First-principles data

Compound	Symmetry	System	Functional	Remark	Result	experiment
ZrNbCN	P4/mmm, tetragonal	P4/mmm ordering, 67% unlike pairs	PBE	-	volume 12 A^3/atom	-
CaAgCoAs2	I-4m2, tetragonal	-1.5% (001) biaxial strain	SevenNet-l3i5 (machine-learned potential)	-	volume 19 A^3/atom	-
Ga3AlAs4	R3m	+4.5% uniaxial strain along [1-100], other dimensions held	PBEsol	-	average nearest-neighbor distance ⟨dNN⟩ 2.473 Å; shortest As–X distance (X in the first shell) 2.468 Å; maximum first-shell bond length around arsenic 2.527 Å	-
Pd	Fm-3m, cubic	-	PBEsol	-	bulk elastic modulus 208 GPa	bulk modulus 189 GPa (fcc)
cubic SrTiO3	-	-	r2SCAN	-	calculated band gap Eg 2.2 eV	band gap 3.25 eV (cubic perovskite)
NbIr6Ge6	P6/mmm, hexagonal	-	LDA	doubtful: it includes the strain energy of another functional's geometry	ΔHf -0.1 eV/atom	-
Li5PS4Cl2	Amm2, orthorhombic	+1% (001) biaxial strain	PBE	-	ΔE vs. the undeformed cell 0.767 meV per atom; mean in-plane normal stress in the tension-positive convention 0.631 GPa	-
TaNbO5	P2/m, monoclinic	-0.5% (010) biaxial strain	PET-OMAD-S+D3(BJ) (machine-learned potential)	-	ΔE vs. the undeformed cell 0.964 meV per atom; mean in-plane normal stress in the tension-positive convention -2.577 GPa	-
MnFeSe2	P-4m2, tetragonal	-	rev-vdW-DF2	-	volume 18 A^3/atom	-
Ti	Im-3m, cubic	-	spline MEAM (force field)	-	volume 18 A^3/atom	volume 17.68 Å³/atom (298 K, diffraction)
wurtzite ZnSe	P6_3mc, hexagonal	+2.4% (10-10) biaxial strain	PBE	-	lowest optical phonon frequency at Γ (imaginary shown as negative) 53.62 1/cm	-
Fe2Ni	P-3m1, trigonal	-	PBE	-	ΔHf 0.0 eV/atom	-
A-type Y2O3	P-3m1	-	PBE0@PBE	-	calculated smallest direct gap 7.282 eV	Y2O3 (Ia-3): band gap 5.8 eV
GeSn2N4	Pm, monoclinic	at 2 GPa	PBEsol	-	maximum first-shell bond length around tin 2.113 Å; relative volume variation -2.126 %	-
Ge5SiN8	F-43m	-3% biaxial strain in the (001) plane, other dimensions held	PET-MAD-S 1.6+D3(BJ) (machine-learned potential)	-	ΔE vs. the undeformed cell 35.88 meV per atom; mean in-plane normal stress in the tension-positive convention -21.79 GPa	-
InSb	Immm	-	LDA	-	electronic DOS in a window of about ±0.2 eV centered on the Fermi energy 0.390 states/eV per atom; average electron speed at the Fermi level 12.46 10⁵ m/s	-
Mn2Se3	R-3, rhombohedral	-	PBEsol	-	volume 18 A^3/atom	-
HfO2	Pca2_1, orthorhombic	-	PET-OMAD-S (machine-learned potential)	-	volume 11 A^3/atom	HfO2 (P21/c): volume 11.53 Å³/atom (diffraction)
In2PAs	I-42d	-	PBEsol	-	lowest optical phonon frequency at Γ (imaginary shown as negative) 54.60 1/cm	-
CsCl-type CsAu	-	uniaxially strained by +2.4% along [001]	SevenNet-l3i5+D3(BJ) (machine-learned potential)	without LO-TO splitting	highest phonon wavenumber at q = 0 (without LO–TO splitting) 60 1/cm	-
YGa2AlN4	Pm, monoclinic	-1.6% (001) biaxial strain	LDA	-	cell parameter a 5.129 Å; lattice constant b 3.225 Å; c 5.847 Å; density 5.346 g/cm^3; average nearest-neighbor distance ⟨dNN⟩ 1.920 Å; shortest Y–X distance (X in the first shell) 2.112 Å	-
ZrTi3O8	C222, orthorhombic	-	r2SCAN	-	ΔHf -3.4 eV/atom	-
Li2PdAl	F-43m	on the lattice of Li2AgAl	PBE	-	electronic DOS in a window of about ±0.2 eV centered on the Fermi energy 0.392 states/eV per atom; average electron speed at the Fermi level 8.147 10⁵ m/s	-
Mn2Co4GaSn	R-3m, rhombohedral	-	r2SCAN	-	electronic DOS in a window of about ±0.2 eV centered on the Fermi energy 0.510 states/eV per atom; DOS spin polarization near EF 22.51 %; maximum local spin moment 3.104 μB	-